First-principles data

DFT-r2SCAN gives Ti3Ir2PdZnIn2 (space group Amm2, No. 38) a ΔHf of -0.6 eV atom⁻¹.

DFT-PBEsol predicts that InHF2 (space group P63/mmc, No. 194) has a second-order elastic constant C13 of 23.93 GPa, a second-order elastic constant C33 of 32.83 GPa, a second-order elastic constant C44 of 2.37 GPa and a polycrystalline longitudinal elastic wave velocity vl of 2.849 km/s.

DFT-r2SCAN gives LaScAl4 (space group Pmma) a unit-cell edge length a of 5.488 Å, a b of 5.601 Å, a cell length c of 7.878 Å, a density of 4.002 g/cm^3 and a ⟨dNN⟩ of 2.871 Å.

HSE06+BSE predicts that A-type Y2O3 (-2.4% [1-100] uniaxial strain) has a n_BSE(589 nm) of 2.162. When unstrained Y2O3 (Ia-3) is measured, the refractive index is 1.892 (electronic long-wavelength limit, extrapolated from dispersion).

vdW-DF-cx gives YOBr (space group P4/nmm, No. 129) (remark: doubtful: it relaxed to a cell whose proportions differ from the given one's by over 8%) a V/N of 19 Å³/atom.

r²SCAN+D3(BJ) gives C6H6O7 (space group P212121, No. 19) (remark: doubtful) an average electron effective mass of 6.10 mₑ.

DFT-r2SCAN predicts that MgPbSnSe3 (space group P3m1, No. 156) has a direction-averaged hole mass mh (harmonic mean) of 0.182 mₑ, an arithmetic mean of the Voigt and Reuss shear moduli of 29.33 GPa, a Young's modulus (Voigt–Reuss–Hill average) of 75.02 GPa, a second-order elastic constant C11 of 89.45 GPa and a second-order elastic constant C12 of 37.10 GPa.

DFT-PBEsol gives Mn (space group Pm-3n, No. 223) a V/N of 11 Å³/atom. As measured, Mn (I-43m) has a volume of 12.20 Å³/atom (diffraction).

r²SCAN-L gives WAu5Pd2 (space group Fmmm, No. 69) a D(E) averaged from about 0.2 eV below to about 0.2 eV above EF of 0.670 states/eV per atom.

DFT-PBEsol gives MgGa2Se3Te (space group C2, No. 5) a direction-averaged hole mass mh (harmonic mean) of 0.326 mₑ and an energy difference ΔE with respect to the P1 arrangement having 50% dissimilar-atom pairs of 7.631 meV/atom.

DFT-r2SCAN gives Ni4Cu3 (space group I4/mmm, No. 139) (biaxial ε∥ = +1.5%, (001) plane) a total magnetic moment per atom of 0.4 μB/atom.

DFT-r2SCAN gives Hg2Zn3S5 (space group R3m) (-3% uniaxial strain along [1-100], other dimensions held) an energy relative to the unstrained structure of 6.316 meV/atom and a uniaxial stress (tension positive) of -2.971 GPa.

DFT-PBEsol predicts that PbWO3 (space group Cmmm) has a V/N of 13 Å³/atom.

rev-vdW-DF2 predicts that SrGe2P2 (space group R-3m, No. 166) (+1.5% [0001] uniaxial strain, lateral dimensions fixed) has a D(E) averaged from about 0.2 eV below to about 0.2 eV above EF of 0.050 states/eV per atom, an energy relative to the unstrained structure of 0.964 meV/atom and a uniaxial stress (tension positive) of 1.030 GPa.

DFT-PBEsol predicts that C15 ZrCo2 (biaxial ε∥ = +0.5%, (001) plane) has a D(E) averaged from about 0.2 eV below to about 0.2 eV above EF of 1.244 states/eV per atom, an energy relative to the unstrained structure of 0.684 meV/atom and an average in-plane stress (tensile positive) of 1.581 GPa.

DFT-PBEsol predicts that Cu2MnI4 (space group Fmm2, No. 42) has a total magnetic moment per atom of 0.0 μB/atom.

PBEsol+DMFT predicts that Ca2Ti2As2OCl2 (space group I4/mmm, No. 139) (biaxial ε∥ = +0.75%, (001) plane) has a maximum PM-phase persistent d-shell moment of 0.348 μ_B, a max. d-shell μ_inst of 1.496 μ_B and a quasiparticle mass enhancement of 1.445.

r²SCAN+D3(BJ) gives TiSn2NbSe8 (space group P3m1, No. 156) (lattice parameters set to TiSn2NbS8 values) a second-order elastic constant C33 of 101.4 GPa, a second-order elastic constant C44 of 24.32 GPa and an isotropic Poisson ratio (VRH) of 0.284.

DFT-r2SCAN predicts that cubic perovskite PbZrO3 has a calculated E_gap of 2.8 eV.

SCC-DFTB (tight binding) predicts that Ag (space group Fm-3m, No. 225) (biaxial ε∥ = -0.75%, (111) plane) has a V/N of 19 Å³/atom. Experimentally, unstrained Ag (Fm-3m) has a volume of 17.05 Å³/atom (293 K, diffraction).

DFT-HSE06 predicts that V2MoO8 (space group Cmm2) has an average electron effective mass of 0.94 mₑ.

MS2 gives Ti4B3C (space group Pm-3m, No. 221) (lattice parameters set to Hf4B3C values) a D(E) averaged from about 0.2 eV below to about 0.2 eV above EF of 0.599 states/eV per atom.

MACE-MPA-0 (machine-learned potential) predicts that Ta5W2 (space group C2/m, No. 12) has a K0 of 252 GPa.

DFT-PBEsol gives HfZr5S6 (space group P-62m) a softest optical mode frequency at q = 0 (negative if unstable) of 62.68 cm^-1.